Simulation summary

1. TiNbMo2 (#44), uniaxial ε_[100] = +1.6%, ε⊥ = 0: SCAN density of states within about 0.2 eV of the Fermi level 0.834 states/eV per atom, mean Fermi velocity 4.228 10⁵ m/s
2. Zr3Si3Sb8 (#174): BLYP (remark: doubtful: it includes the strain energy of another functional's geometry) formation energy 0.3 eV per atom
3. Si3GeSn2 (#44), under biaxial strain of +0.5% in the (001) plane: GGA-PBEsol lattice constant a 4.140 Å, lattice constant b 4.155 Å, lattice constant c 17.45 Å, density 4.361 g/cm³, mean distance to the nearest neighbour 2.502 Å, shortest distance from Ge to its first shell of neighbours 2.453 Å
4. Sn3GeO8 (#65): GGA-PBEsol lowest optical phonon at the zone centre (negative if imaginary) 108.8 cm⁻¹
5. trititanium pentaoxide (#12), under biaxial strain of +1% in the (100) plane, other dimensions fixed: GGA-PBEsol calculated band gap 0.0 eV; vs expt.: unstrained Ti3O5 (C2/m): band gap = 0.14 eV
6. barium metasilicate (#38): rigid-ion Morse (force field) volume 13 Å³ per atom
7. InTe (R3m): PBE+D3(BJ) volume 35 Å³ per atom; vs expt.: InTe (Fm-3m): volume = 29.22 Å³/atom (diffraction)
8. SnSiO4 (#109), +1% [001] uniaxial strain: GGA-PBE electron effective mass 0.26 electron masses